How well do first-principles methods describe AgCoPO4 (P-1)?

Volume. Calculations give 11.46 Å³/atom with r2SCAN+U+rVV10 and 11.71 Å³/atom with r2SCAN+U. In the lab it is 11.54 Å³/atom (diffraction).